Calculated properties

compound; symmetry; case; functional; volume [Å³/atom]; experimental value
ordered LiGa0.75Al0.25Ge; P63mc, #186; -; DFT (r2SCAN); 17.2; -
InAlO3; R3c, #161; -; r²SCAN+rVV10; 10.1; -
Li3Sc4Cr3O6(CO3)6; P-1, #2; -; DFT (r2SCAN); 10.2; -
Cu2WO6; P42/mnm, #136; -; r²SCAN+U; 10.2; -
SrHf2CoP4; R-3m; -; DFT (r2SCAN); 19.2; -
Li6Ba6BeB47; P4mm, #99; -; DFT (r2SCAN); 10.5; -
MgGa2TiO6; Imma, #74; -; DFT (r2SCAN); 10.6; -
Fe4S3; I4/mmm, #139; -; r²SCAN+rVV10; 14.3; -
HfCrSn2; Immm; -; DFT (r2SCAN); 20.4; -
YCu2Si; P63/mmc, #194; -; DFT (r2SCAN); 16.5; -
Na4Li2Co2O5; P42/mnm, #136; -; hybrid DFT (HSE06); 13.5; -
LiAgGeO2; P1, #1; -; DFT (r2SCAN); 11.3; -
Sc8As2S15; P-1; no spin; r²SCAN+rVV10; 21.1; -
LiFe(O2)2; P42/n; -; r²SCAN+U; 13.5; -
SrNiN; Pnma; -; DFT (r2SCAN); 17.4; -
SrSn2Bi2As2; R-3m; -; DFT (r2SCAN); 30.9; -
LaYMo2N6; Pbca, #61; -; DFT (r2SCAN); 15.5; -
SrCuScF6; P4mm; -; DFT (r2SCAN); 14.9; -
FeCr3O8; Cmmm; -; DFT (r2SCAN); 9.3; -
GaMo3N5; Cmcm; -; DFT (r2SCAN); 10.4; -
BaCu2O2; I41/amd; -; DFT (r2SCAN); 16.5; volume = 16.48 Å³/atom (diffraction)
Li2NiB2; P4/mbm, #127; -; DFT (PBEsol); 9.5; -
MoSe4; P21, #4; -; r²SCAN+rVV10; 27.0; -
Cs4AgAu3; Im-3m, #229; -; DFT (r2SCAN); 40.0; -